{"formula": "cubic Co4MnFe3", "sg": "Im-3m", "xc": "r²SCAN+rVV10", "V/N [A^3/atom]": 11.4}
{"formula": "rhombohedral Sr5Al", "sg": "R32", "xc": "PBEsol", "enthalpy of formation [eV per atom]": 0.12}
{"formula": "monoclinic La2CrMoO8", "sg": "C2", "case": "+2% strain applied along the [001] axis", "xc": "r2SCAN", "V/N [A^3/atom]": 13.7}
{"formula": "hexagonal Mg3Ir2RhGa3", "sg": "P-62m", "xc": "LDA", "density of electronic states g(E) within roughly 0.2 eV on either side of the Fermi level [states/eV per atom]": 0.368}
{"formula": "rhombohedral gallia", "sg": "R3m", "xc": "MACE-MPA-0 (machine-learned potential)", "enthalpy of formation [eV per atom]": -1.93, "observed": "Ga2O3 (C2/m): formation enthalpy -1080 kJ/mol, or -2.239 eV/atom (298 K)"}
{"formula": "rhombohedral CdGa4P4Se", "sg": "R3m", "case": "+1% strain applied along the [0001] axis", "xc": "GW (G₀W₀@PBE)", "theoretical Eg^dir [eV]": 1.993}
{"formula": "trigonal CuYSe2", "sg": "P3m1", "xc": "PBEsol", "enthalpy of formation [eV per atom]": -0.94}
{"formula": "MgHgS2", "sg": "P-4m2", "xc": "PBEsol", "elastic stiffness constant C13 [GPa]": 51.96, "elastic stiffness constant C33 [GPa]": 65.24, "elastic stiffness constant C44 [GPa]": 24.55, "isotropic Poisson ratio (VRH)": 0.370, "polycrystalline longitudinal sound velocity [km s⁻¹]": 4.016, "transverse sound velocity vt of the polycrystalline aggregate [km s⁻¹]": 1.824}
{"formula": "cubic ZrW", "sg": "Fd-3m", "xc": "PBEsol", "enthalpy of formation [eV per atom]": 0.12}
{"formula": "D022 TaNi3", "sg": "I4/mmm", "xc": "PBEsol", "V/N [A^3/atom]": 11.9, "observed": "volume 12.26 Å³/atom (diffraction)"}
{"formula": "tetragonal LuScTi4Co6", "sg": "I4/mmm", "xc": "LDA (VWN)", "density of electronic states g(E) within roughly 0.4 eV on either side of the Fermi level [states/eV per atom]": 1.095, "maximum spin magnetic moment on a single atom [μB]": 0.000}
{"formula": "trigonal Hf3C2N", "sg": "P-3m1", "xc": "r2SCAN", "remark": "doubtful: two programs disagree under PBEsol", "enthalpy of formation [eV per atom]": -1.46}
{"formula": "tetragonal Ba2InO3Br", "sg": "P4/nmm", "xc": "evGW0@r²SCAN", "theoretical Eg^dir [eV]": 4.133}
{"formula": "monoclinic KInSi2O6", "sg": "C2/c", "xc": "DD-r²SCANH", "theoretical energy gap [eV]": 7.58}
{"formula": "GaPS2Se2", "sg": "P1", "case": "on the lattice of AlPS2Se2", "xc": "MN12-SX", "theoretical energy gap [eV]": 2.99}
{"formula": "Ni3Sn", "sg": "P63/mmc", "xc": "MACE-MPA-0 (machine-learned potential)", "V/N [A^3/atom]": 12.9, "observed": "volume 12.89 Å³/atom (diffraction)"}
{"formula": "face-centered cubic strontium", "xc": "r2SCAN", "theoretical energy gap [eV]": 0.00, "observed": "band gap 0 eV (a metal, no gap)"}
{"formula": "rhombohedral SrIrGe2", "sg": "R-3m", "case": "(0001) in-plane biaxial strain of +2.25%, no out-of-plane cell relaxation", "xc": "PBEsol", "density of electronic states g(E) within roughly 0.2 eV on either side of the Fermi level [states/eV per atom]": 0.699, "average Fermi velocity [10⁵ m/s]": 3.926, "strain energy [meV/atom]": 16.58, "direction-averaged in-plane stress σip (positive for tension) [GPa]": 5.421}
{"formula": "monoclinic ordered Cd0.25Hg0.5Zn0.25S", "sg": "Cm", "case": "-1% strain applied along the [100] axis", "xc": "HSE06", "remark": "without LO-TO splitting", "highest-frequency Γ mode without LO–TO splitting [cm^-1]": 313}
{"formula": "cubic YPdCd4", "sg": "F-43m", "xc": "HSE06", "theoretical energy gap [eV]": 0.00}
{"formula": "orthorhombic MgHfN2", "sg": "Pnma", "xc": "r2SCAN", "V/N [A^3/atom]": 12.9}
{"formula": "orthorhombic molybdenum trisulphide", "sg": "Imma", "case": "(001) in-plane biaxial strain of +2%, no out-of-plane cell relaxation", "xc": "r2SCAN", "remark": "without LO-TO splitting", "highest-frequency Γ mode without LO–TO splitting [cm^-1]": 441}
{"formula": "Sr2MoWO6", "sg": "P-1", "xc": "MACE-MPA-0 (machine-learned potential)", "lowest Γ-point phonon frequency excluding acoustic modes (imaginary reported as negative) [cm^-1]": 74.84}
{"formula": "tetragonal BaNi2Ge2O7", "sg": "I4/mmm", "xc": "AM05", "remark": "not the ground state", "magnetic moment [μB/atom]": 0.31}